Calculations on zinc-blende GaN [F-43m] with DD-r2SCANH yield a calculated widest gap in the density of states around E$_F$ of 3.484 eV and a calculated ε(lowest unoccupied) − ε(highest occupied) of 3.484 eV. Measurements on it find a band gap of 3.3 eV (zincblende, 0 K, direct).
Calculations on CrLiSe$_2$ [R$\bar{3}$m, No. 166] with HISS yield an electron effective mass m* of 0.71 m0.
With BEEF-vdW, we obtain for InAlCu$_4$S$_6$ [Cm, No. 8] a N(E) within ~0.4 eV of E$_F$ of 0.541 states/eV per atom.
Calculations on a neutral Se-site vacancy (site 1 of 2) in BiKSe$_2$ [R3m, No. 160] (28-atom simulation cell) with HSE06 yield a calculated widest gap in the density of states around E$_F$ of 1.267 eV and a calculated ε(lowest unoccupied) − ε(highest occupied) of 1.267 eV. Experimentally, BiKSe2 (R-3m) has an optical gap of 1.09 eV (at room temperature, by diffuse reflectance, on a powder).
With r2SCAN+rVV10, we obtain for the (110) surface of ScIrGa2 [Cmcm] (7.7 Å film) a surface formation energy of 2.06 J/m^2.
Calculations on Ag incorporated on the Mg sublattice in inverse spinel magnesium indate [Imma, No. 74] (substitution level 1/4) with PBEsol (remark: doubtful) yield a net μ$_{spin}$ per cell of 0.101 μ_B and a maximum atom-resolved spin moment of 0.046 μ_B.
Calculations on Zr$_2$B [R3m, No. 160] with r2SCAN+SOC yield a N(E) within ~0.4 eV of E$_F$ of 0.742 states/eV per atom.
With GW (G0W0@r2SCAN), we obtain for La2OS2 [Ibam] a calculated widest gap in the density of states around E$_F$ of 2.007 eV and a calculated ε(lowest unoccupied) − ε(highest occupied) of 2.007 eV.
With r2SCAN+SOC, we obtain for Sc incorporated on the Y sublattice in Cu$_2$YMg [Fm$\bar{3}$m, No. 225] (substitution level 1/8) (remark: doubtful: it includes the strain energy of another functional's geometry) a ΔE$_{sub}$ of -0.06 eV.
Calculations on a neutral Ag-site vacancy in Ag$_3$Mg$_4$ [R$\bar{3}$, No. 148] (28-atom simulation cell) with PBEsol (remark: doubtful) yield a N(E) within ~0.4 eV of E$_F$ of 0.331 states/eV per atom.
With HSE06, we obtain for a ULiO$_3$(11$\bar{2}$0) slab [R3c, No. 161] (5.4 Å slab) a maximum atom-resolved spin moment of 0.799 μ_B.
With PBEsol, we obtain for Zr incorporated on the La sublattice in SnFeLa$_2$O$_6$ [R$\bar{3}$, No. 148] (substitution level 1/6) (remark: not the ground state; doubtful: the cell isn't fully relaxed) a net μ$_{spin}$ per cell of 13 μ_B and a maximum atom-resolved spin moment of 3.704 μ_B.
With r²SCAN, we obtain for Sc incorporated on the Ti sublattice in Au$_2$Ti [I4/mmm, No. 139] (substitution level 1/9) a N(E) within ~0.4 eV of E$_F$ of 0.491 states/eV per atom, a spin polarisation of the electronic states near the Fermi level of 39.15 %, a net μ$_{spin}$ per cell of 4.17 μ_B and a maximum atom-resolved spin moment of 0.519 μ_B.
Calculations on a GaRuMg(100) slab [Amm2, No. 38] (6.3 Å slab) with r²SCAN yield a WF of 4.33 eV.
With MS-PBEl, we obtain for the (101) surface of BaTiPt [P4/nmm] (11.6 Å film) a WF of 2.96 eV.
With r²SCAN, we obtain for a SnCd$_4$S$_4$Se(11$\bar{2}$0) slab [R3m, No. 160] (3.9 Å slab) an electron affinity χ of 3.56 eV.
With HSE06, we obtain for Si incorporated on the Ge sublattice in Cu$_2$GeSe$_3$ (copper germanium selenide) [P31m, No. 157] (substitution level 1/6) a ΔE$_{sub}$ of -0.32 eV.
Calculations on an Al$_2$CuNi(11$\bar{2}$0) slab [R3m, No. 160] (5.5 Å slab) with r2SCAN+rVV10 yield a surface formation energy of 1.64 J/m^2.
Calculations on Bi$_2$AgF$_8$ [C2/m, No. 12] with PBEsol (remark: without LO-TO splitting) yield a maximum zone-center phonon frequency (no LO-TO splitting) of 373 cm-1.
With LDA, we obtain for a BeSrAsH(11$\bar{2}$0) slab [P3m1, No. 156] (7.9 Å slab) (remark: doubtful: it includes the strain energy of another functional's geometry) a surface formation energy of 1.02 J/m^2.
Calculations on the (100) surface of Pt4Ni3Ga [I4/mmm] (5.8 Å film) with HSE06 (remark: doubtful: the cells may be in different spin or electronic states, so their differences needn't come from the stated change) yield a net magnetic moment μ of 0.57 μ_B/atom.
With HSE06, we obtain for MnTi$_2$Te$_6$ [C2/m, No. 12] (remark: doubtful: it includes the strain energy of another functional's geometry) an E$_f$ of -0.65 eV per atom.
With r²SCAN, we obtain for a neutral He interstitial in ZrWGe [Pnma] (24-atom cell) a greatest distance moved by any host atom of 0.177 Å.
Calculations on InBiTeS$_2$ [Pm, No. 6] with rVV10 yield an atomic volume of 28.2 Å3/atom.